Computed values

formula, space group, system, functional, remark, result, expt.
(11-20)-oriented trigonal Nb2Na2Se3S surface, P3m1, 8.7-Å-thick slab, PET-OMAD-S (machine-learned potential), -, surface energy 1.1 J/m2, -
bct Sn, I4/mmm, -, r2SCAN meta-GGA, -, volume 27 Å³/atom, volume 29.51 Å³/atom (diffraction)
orthorhombic NbYN2, Pnma, "neutral vacancy on the niobium sublattice (V(Nb)), 32 atoms per supercell", HSE06 hybrid DFT, -, density of states within about 0.4 eV of the Fermi level 0.202 states/eV per atom, -
(110)-oriented tetragonal Ag4Zr surface, I4/m, 13.9-Å-thick slab, DFT-LDA, -, density of states within about 0.2 eV of the Fermi level 0.439 states/eV per atom, -
tetragonal RhYBC, P4/nmm, "neutral vacancy on the rhodium sublattice (V(Rh)), 32-atom cell, chemical potentials of the pure elements", rMS-RPBEl, doubtful: it includes the strain energy of another functional's geometry, formation energy 1.2 eV, -
orthorhombic ZnSn2O3, Pmmn, -, SOGGA, doubtful: it includes the strain energy of another functional's geometry, formation energy -1.2 eV/atom, -
(110)-oriented monoclinic ZnCaTeO5 surface, C2/c, 10.1-Å-thick slab, HISS+SOC, -, electron affinity 3.0 eV, -
rhombohedral NbZrHfN2, R3m, -, r2SCAN meta-GGA, -, lattice constant a 3.191 Å; lattice constant c 23.00 Å, -
(001)-oriented tetragonal V2Ti2ZrN5 surface, I4/mmm, 10.6-Å-thick slab, HSE06 hybrid DFT, doubtful: it includes the strain energy of another functional's geometry, surface energy 1.2 J/m2, -
(111)-oriented cubic Rh3Ir surface, Pm-3m, 4.4-Å-thick slab, r2SCAN meta-GGA, -, density of states within about 0.2 eV of the Fermi level 1.529 states/eV per atom, -
RbMnBr3, P63/mmc, -, r2SCAN+rVV10, not the ground state, largest spin moment on one atom 4.578 μB, "ordered moment 3.6 μB (CsNiCl3 type, for Mn, extrapolated to 0 K, neutron diffraction)"
tetragonal Al6CuIr, P4/mmm, "cobalt-for-copper substitution (Co(Cu)), 1 in every 4 substituted", PBEsol+DMFT, -, largest lasting moment of a d shell in the paramagnet 0.175 μB; largest instantaneous moment of a d shell 1.383 μB, -
monoclinic Al7Ag2La2Sr, C2/m, "neutral lanthanum-on-silver antisite (La(Ag)), 36-atom cell, chemical potentials of the pure elements", vdW-DF2, doubtful: it includes the strain energy of another functional's geometry, formation energy 2.3 eV, -
monoclinic CuCo8Sc3, Cm, "ruthenium-for-cobalt substitution (Ru(Co)) (site 2 of 4), 1 in every 24 substituted", DFT (PBEsol), -, density of states within about 0.4 eV of the Fermi level 1.214 states/eV per atom; spin polarisation near the Fermi level -44.96 %; net spin moment of the cell 23.2 μB; largest spin moment on one atom 1.268 μB, -
orthorhombic TlLi2Cl3, Immm, -, r2SCAN meta-GGA, -, hole mass (harmonic mean over directions) 0.857 m_e, -
Mo4AsP7, P1, -, r2SCAN meta-GGA, -, mean distance from As to its nearest neighbour 2.252 Å, -